{"compound": "HfSnS4", "space_group": "P-3m1", "system": "Zr substituting for Hf, 1 in 4", "method": "r2SCAN+D3(BJ)", "lattice constant a [Å]": 3.647, "lattice constant c [Å]": 11.78, "mean distance from the doped site to its 6 nearest neighbours [Å]": 2.562, "change in volume per atom [%]": 0.238}
{"compound": "InGaSb2", "space_group": "C2", "system": "Se substituting for Sb (site 1 of 6), 8.33% Se", "method": "PBEsol", "lattice constant a [Å]": 14.13, "lattice constant b [Å]": 6.311, "lattice constant c [Å]": 8.906, "mean distance from the doped site to its 4 nearest neighbours [Å]": 2.693, "change in volume per atom [%]": -0.123}
{"compound": "ZrTiPd₂Sn₂", "space_group": "P4̄m2, tetragonal", "system": "palladium-site copper (CuPd), with 25% copper", "method": "PBEsol", "lattice constant a [Å]": 4.378, "lattice constant c [Å]": 6.190, "mean distance from the doped site to its 8 nearest neighbours [Å]": 2.650, "change in volume per atom [%]": -1.630}
{"compound": "LiPd₄AgAl₂", "space_group": "R3̄m, rhombohedral", "method": "PBEsol", "lattice constant a [Å]": 4.267, "lattice constant c [Å]": 21.36}
{"compound": "InSc₃N₄", "space_group": "Pmm2, orthorhombic", "method": "PBE", "lattice constant a [Å]": 3.749, "lattice constant b [Å]": 4.583, "lattice constant c [Å]": 6.509, "density [g/cm³]": 4.540, "mean distance to the nearest neighbour [Å]": 2.151, "mean distance from In to its 5 nearest neighbours [Å]": 2.245}
{"compound": "RbAuSe", "space_group": "Cmcm, orthorhombic", "system": "at a (001) biaxial strain of +1.5%", "method": "PBEsol", "lattice constant a [Å]": 6.863, "lattice constant b [Å]": 8.484, "lattice constant c [Å]": 6.704, "expt.": "RbAuSe (Cmcm): a = 6.782, b = 8.332, c = 6.744 Å (diffraction, on the paper's own axes)"}
{"compound": "ScInN₂", "space_group": "R3̄m, rhombohedral", "system": "indium-site zirconium (ZrIn), biaxially strained by +1.6% in the (0001) plane ({111} in cubic notation), substituted fraction 1/7", "method": "PBEsol", "lattice constant a [Å]": 3.300, "lattice constant c [Å]": 15.45, "mean distance from the doped site to its 6 nearest neighbours [Å]": 2.274, "change in volume per atom [%]": 0.233}
{"compound": "ScCuOS", "space_group": "Pmm2", "method": "PBE", "lattice constant a [Å]": 3.742, "lattice constant b [Å]": 4.070, "lattice constant c [Å]": 3.956}
{"compound": "Sr₂TiTaO₆", "space_group": "P4/mmm, tetragonal", "method": "r2SCAN", "lattice constant a [Å]": 3.983, "lattice constant c [Å]": 7.975}
{"compound": "cinnabar CdTe", "space_group": "P3121", "method": "PBEsol", "lattice constant a [Å]": 4.523, "lattice constant c [Å]": 10.26}
{"compound": "YScSi₂O₇", "space_group": "C2, monoclinic", "method": "PBE", "lattice constant a [Å]": 6.750, "lattice constant b [Å]": 8.776, "lattice constant c [Å]": 4.735}
{"compound": "InB₃P₂Sb₂", "space_group": "R3m, rhombohedral", "system": "indium-site magnesium (MgIn), 1/4 substitution", "method": "PBE", "lattice constant a [Å]": 3.674, "lattice constant c [Å]": 37.43, "mean distance from the doped site to its 3 nearest neighbours [Å]": 2.409, "change in volume per atom [%]": -1.331}